First-principles data

With WC, we obtain for FePtNi6 [Fm-3m] a net spin moment of 0.87 μ_B/atom.
With PET-MAD-S 1.6 (machine-learned potential), we obtain for fluorite-type CoSi2 [Fm-3m] (-3% uniaxial strain along [111], other dimensions held) a total energy per atom referenced to zero strain of 10.65 meV atom⁻¹ and a stress along the uniaxial loading direction (positive for tension) of -9.512 GPa.
With PBEsol, we obtain for TiSi2O6 [C2] (under uniaxial strain of +2% in the [010] direction) a volume of 15.1 Å^3/atom.
With SevenNet-0 (machine-learned potential), we obtain for HfZrO4 [P2_1/c] a ΔE (vs. Pban phase) of -15.09 meV atom⁻¹.
Calculations on CdZnSe2 [P3m1] with PBEsol yield a lowest zone-center optical phonon frequency (negative if imaginary) of 40.28 cm⁻¹.
With PBE, we obtain for a freestanding sheet of GeSb2Te4 (remark: doubtful) a CBM depth below vacuum of 4.26 eV.
With GW (G0W0 from PBE), we obtain for cubic CsPbBr3 [Pm-3m] a computed E_g of 2.73 eV.
Calculations on ZrPI [P3m1] with PBE+D3(BJ) yield a volume of 26.3 Å^3/atom.
With MACE-MPA-0 (machine-learned potential), we obtain for Sb [Im-3m] a modulus of rigidity (Hill average) of 11.74 GPa, a VRH Young's modulus of 33.21 GPa and a ΔE (vs. R-3m phase) of 234.8 meV atom⁻¹. When Sb (R-3m) is measured, the shear modulus is 19 GPa and the Young's modulus is 77.9 GPa (298 K).
Calculations on CdZn2PAs [P4mm] with PBE yield a volume of 21.5 Å^3/atom.
With CHGNet 0.3.0 (machine-learned potential), we obtain for antifluorite K2ReBr6 [Fm-3m] (remark: not the ground state) a volume of 33.1 Å^3/atom. Experimentally, it has a volume of 31.65 Å³/atom (diffraction).
Calculations on Ti2SeTe3 [P3m1] (using the Mo2SeTe3 cell parameters) with LDA+SOC yield a computed E_g of 0.00 eV.